According to SevenNet-l3i5 (machine-learned potential), ordered Ge$_{1.5}$Si$_{1.5}$N$_4$ (#6) (under biaxial strain of -1% in the (100) plane) has a volume of 11.5 Å³/atom. According to DFT (PBEsol), Au$_2$ZnSnSe$_4$ (gold zinc tin selenide) (#39) has a volume of 25.6 Å³/atom. According to DFT (r2SCAN), Y$_2$Sc$_3$N$_5$ (yttrium scandium nitride) (#71) has a volume of 12.8 Å³/atom. At the SevenNet-0 (machine-learned potential) level, Sb$_2$Se$_5$Sn$_2$ (#8) shows a volume of 29.8 Å³/atom. According to DFT (PBE), As$_2$NiO$_6$ (#162) (under biaxial strain of +1% in the (0001) plane) has a volume of 10.3 Å³/atom. At the TPSS level, ordered Ba$_{0.5}$Ca$_{0.5}$ZrO$_3$ (#38) shows a volume of 14.6 Å³/atom. At the DFT (LDA) level, β-Ti shows a volume of 15.9 Å³/atom. When it is measured, the volume is 17.68 Å³/atom (298 K, diffraction). According to vdW-DF-C09, ordered W$_{0.375}$Mo$_{0.625}$N (#164) (under an applied pressure of 6 GPa) has a volume of 9.8 Å³/atom. At the GFN1-xTB (tight binding) level, WMoS3Se (P3m1) (remark: doubtful: it relaxed to a cell whose proportions differ from the given one's by over 8%) shows a volume of 17.7 Å³/atom. According to PBE+U, cubic perovskite CsCaF3 (Pm-3m) has a volume of 19.3 Å³/atom. According to DFT (PBEsol), the Au-Ag-In-Bi compound Au$_2$Ag$_3$In$_5$Bi$_2$ (#8) has a volume of 23.1 Å³/atom. According to DFT (PBE), CsKPtF$_6$ (cesium potassium platinum fluoride) (#216) (uniaxial strain ∥ [111]: +2%) has a volume of 20.6 Å³/atom.